DFT results

- Zn2InGaO5 (space group P6_3/mmc): hybrid DFT (HSE06) theoretical minimum vertical gap between the valence and conduction bands 3.06 eV [measured: band gap 3.16 eV (powder, diffuse reflectance)]
- 1T-ZrSe2 (space group P-3m1): hybrid DFT (HSE06) theoretical minimum vertical gap between the valence and conduction bands 1.88 eV, theoretical Eg (with SOC) 0.93 eV [measured: smallest direct gap 1.61 eV, band gap 1.12 eV (single crystal, optical absorption)]
- NdP5 (space group P2_1/m): DFT (r2SCAN) (remark: 4f levels left out) theoretical minimum vertical gap between the valence and conduction bands 1.03 eV
- Si2N3H (space group Cmc2_1): hybrid DFT (HSE06) theoretical minimum vertical gap between the valence and conduction bands 6.77 eV
- K2Ge(OH)6 (space group R-3): hybrid DFT (HSE06) theoretical minimum vertical gap between the valence and conduction bands 6.35 eV
- BaSnF6 (space group R-3): hybrid DFT (HSE06) theoretical minimum vertical gap between the valence and conduction bands 7.92 eV
- Rb2In2As2O (space group C2/m): r2SCAN+rVV10 theoretical minimum vertical gap between the valence and conduction bands 1.28 eV
- Mg2(BO3)F (space group Pnma): hybrid DFT (HSE06) theoretical minimum vertical gap between the valence and conduction bands 6.63 eV
- Sr2FeO3Br (space group P4/nmm): r2SCAN+U+rVV10 theoretical minimum vertical gap between the valence and conduction bands 2.89 eV
- Ga3AlO6 (space group R-3): hybrid DFT (HSE06) theoretical minimum vertical gap between the valence and conduction bands 5.42 eV [measured: Al0.5Ga1.5O3 (alloy, monoclinic beta, C2/m): band gap 5.15 eV (film, XPS energy loss onset)]
- InV2O6 (space group Cm): hybrid DFT (HSE06) theoretical minimum vertical gap between the valence and conduction bands 2.13 eV, crystallographic density Dx 4.16 g/cm3, decomposition energy (negative if stable) 25 meV atom⁻¹
- Ca3Ga2O6 (space group P2_1/c): hybrid DFT (HSE06) theoretical minimum vertical gap between the valence and conduction bands 4.39 eV, theoretical Eg (with SOC) 4.37 eV, crystallographic density Dx 3.97 g/cm3, decomposition energy (negative if stable) 99 meV atom⁻¹
- RbGa3 (space group I-4m2): hybrid DFT (HSE06) theoretical minimum vertical gap between the valence and conduction bands 0.79 eV, theoretical Eg (with SOC) 0.57 eV
- SiICl2 (space group P2_1/c): hybrid DFT (HSE06) theoretical minimum vertical gap between the valence and conduction bands 4.66 eV
- sibirskite (CaBO2(OH)): hybrid DFT (HSE06) theoretical minimum vertical gap between the valence and conduction bands 6.85 eV
- LiHgPS4 (space group I-4): hybrid DFT (HSE06) theoretical minimum vertical gap between the valence and conduction bands 3.56 eV
- wadsleyite (Mg2SiO4) (space group Imma): hybrid DFT (HSE06) theoretical minimum vertical gap between the valence and conduction bands 6.64 eV [measured: Mg2SiO4 (Pnma): optical gap 8.4 eV (optical absorption and reflectivity)]
- Lu2Mo4O15 (space group P2_1/c): hybrid DFT (HSE06) theoretical minimum vertical gap between the valence and conduction bands 4.84 eV
- KBaPS4 (space group Pnma): hybrid DFT (HSE06) theoretical minimum vertical gap between the valence and conduction bands 3.45 eV
- BaW2O6 (space group C2/m): hybrid DFT (HSE06) theoretical minimum vertical gap between the valence and conduction bands 2.60 eV, crystallographic density Dx 7.35 g/cm3, decomposition energy (negative if stable) 56 meV atom⁻¹
- KLiBaZnF6 (space group F-43m): hybrid DFT (HSE06) theoretical minimum vertical gap between the valence and conduction bands 8.29 eV, theoretical Eg (with SOC) 8.28 eV
- Li2MnSi2O6 (space group Fdd2): r2SCAN+U theoretical minimum vertical gap between the valence and conduction bands 4.13 eV
- Sr2SiO3Cl2 (space group I4/m): hybrid DFT (HSE06) theoretical minimum vertical gap between the valence and conduction bands 6.69 eV
- SiF4 (space group I-43m): hybrid DFT (HSE06) theoretical minimum vertical gap between the valence and conduction bands 11.13 eV